DFT results

FeCoB in Ima2, #46, +1.5% biaxial strain in the (001) plane by PET-OMat-S (machine-learned potential) → cell volume per atom 9.0 Å³/atom
CdZnS2 in P3m1 by DFT-PBE → cell volume per atom 23.1 Å³/atom
AsGa2AlP4 in P-4m2, #115 by DFT-PBEsol → cell volume per atom 21.2 Å³/atom
GeO2 in Fm-3m, #225 by WC → cell volume per atom 9.3 Å³/atom [lab value: GeO2 (P42/mnm): volume 9.26 Å³/atom (diffraction)]